Crystal	Space group	System	Theory	Remark	Result	measured
GaAg₇	Fmmm	-	MACE-MPA-0 (machine-learned potential)	-	average volume per atom 17.8 Å³ per atom	-
Ti3W3Al2C4	P3m1	-1.6% uniaxial strain along [0001]	r²SCAN	-	average volume per atom 12.1 Å³ per atom	-
HRhS2	Pmn21	-0.8% biaxial strain in the (010) plane	r2SCAN+D3(BJ)	-	total energy per atom referenced to zero strain 1.217 meV per atom; average of the two in-plane principal stresses (tension taken as positive) -1.524 GPa	-
V2WNb2	R-3m	-	HSE06	-	calculated band-gap energy 0.00 eV	-
Ge₃AsO₄F₃	P1	-	SevenNet-0 (machine-learned potential)	doubtful: it relaxed to a cell whose proportions differ from the given one's by over 8%	ΔHf -1.59 eV/atom	-
H₈N₂ClF	F4̄3m	pressurized to 7.5 GPa	HSE06	-	unit cell dimension a 6.871 Å; mass density 1.853 g/cm³; average nearest-neighbour interatomic distance 1.183 Å; shortest F–X distance (X in the first shell) 1.940 Å; longest F bond length in the first coordination shell 1.940 Å; volumetric change -15.58 %	-
Hg₂PbMgTe₄	I4̄2m	-	r²SCAN	-	average volume per atom 38.0 Å³ per atom	-
ordered Cd₀.₅Zn₀.₅Se	P3m1	-3.6% isotropic strain within the (0001) plane	PBEsol+D3(BJ)	-	frequency of the lowest Γ-point optical mode (negative values denote imaginary frequencies) 32.14 cm⁻¹	-
NiCuTi₄	P4/mmm	pressurized to 2 GPa	HSE06	-	calculated band-gap energy 0.00 eV	-
C₁₈H₁₀F₂N₂O₄	P2₁/c	pressurized to 2 GPa	rVV10	without LO-TO splitting	highest-frequency Γ mode without LO–TO splitting 3185 cm⁻¹	-
Ga5Al2N7	Imm2	Imm2 order with 29% unlike pairs	PET-OMAD-S (machine-learned potential)	-	average volume per atom 11.1 Å³ per atom	-
ZrHfSe₂Te₂	P3̄m1	+0.5% isotropic strain within the (0001) plane	r2SCAN+D3(BJ)	-	average volume per atom 28.3 Å³ per atom	-
CrTlO₂Cl₂	Pmm2	magnetic ordering: ferromagnetic	rVV10	-	shear modulus (VRH average) 17.95 GPa; modulus of elasticity (Hill average) 46.56 GPa; maximum local spin moment 2.522 Bohr magnetons; Poisson's ratio from the Hill-averaged bulk and shear moduli 0.297	-
VCaRbI₂Cl₄	C2	ferromagnetic (010) sheets with alternating magnetization	r²SCAN	doubtful: it includes the strain energy of another functional's geometry	ΔE with respect to the FM-initialized state -0.63 meV per V atom	-
CuSiO3	R3c	-	MACE-MPA-0 (machine-learned potential)	-	bulk modulus B0 229 GPa	-
NiPdBa₂Sb₂	P6̄m2	-1.2% isotropic strain within the (0001) plane	MACE-MPA-0 (machine-learned potential)	-	average volume per atom 28.9 Å³ per atom	-
Hf₂Al₂BaO₈	P3̄	cell parameters taken from BaAl₂Ti₂O₈	HSEsol	-	calculated band-gap energy 5.75 eV	-
cubic TiLaO₃	Pm3̄m	-	GGA-PBEsol	-	unit cell dimension a 3.907 Å; mass density 6.538 g/cm³; average nearest-neighbour interatomic distance 2.115 Å	a = 3.92 Å (diffraction)
Zn₂SnMgO₄	Imm2	-	HSE06+D3(BJ)	-	calculated lowest direct band-gap energy E_dir 2.721 eV	-
PbIrEu	P4/nmm	pressurized to 4 GPa	r²SCAN	-	net magnetic moment μ 2.35 Bohr magnetons per atom	-
K2Au2TiSe4	C222	-	HSE06	-	ΔHf -0.98 eV/atom	-
vysotskite (PdS)	P4₂/m	-1.2% uniaxial strain parallel to [100]	SevenNet-l3i5 (machine-learned potential)	-	average volume per atom 17.7 Å³ per atom	unstrained PdS (P42/m): volume = 17.07 Å³/atom (diffraction)
PdSrAs₂O₆	R3m	-	HSE06	-	calculated lowest direct band-gap energy E_dir 2.166 eV	-
Pt₄Y₃As₄	Immm	-	PET-OMat-S (machine-learned potential)	without LO-TO splitting	highest-frequency Γ mode without LO–TO splitting 263 cm⁻¹	-
COS	R3m	+1% isotropic strain within the (101̄0) plane	HSE06+D3	doubtful	mh* (harmonic average over directions) 4.103 m₀	-
ordered Ge₀.₅Si₀.₅O₂	C222₁	+0.5% isotropic strain within the (010) plane	HSE06@PBE	-	calculated lowest direct band-gap energy E_dir 6.318 eV	-
MnNaKH₆	P4/nmm	-	DSH	-	maximum local spin moment 3.716 Bohr magnetons	-
ZnPt₂Fe	Pmmm	FM configuration	AM05	-	net magnetic moment μ 0.89 Bohr magnetons per atom	-
zinc-blende Si₀.₅Ge₀.₅	F4̄3m	+1% uniaxial strain parallel to [001]	GGA-PBEsol	-	average volume per atom 21.3 Å³ per atom	-
C₆H₆BrN	P2₁/m	pressurized to 1.5 GPa	PBEsol+D3	-	calculated lowest direct band-gap energy E_dir 3.647 eV	-
O1-NiO2	P-3m1	+1.12% shear strain between [11-20] and [1-100]	LDA	-	calculated band-gap energy 0.85 eV	-
In₂AuAg₂Co	P4̄m2	-	MACE-MPA-0 (machine-learned potential)	-	ΔHf 0.11 eV/atom	-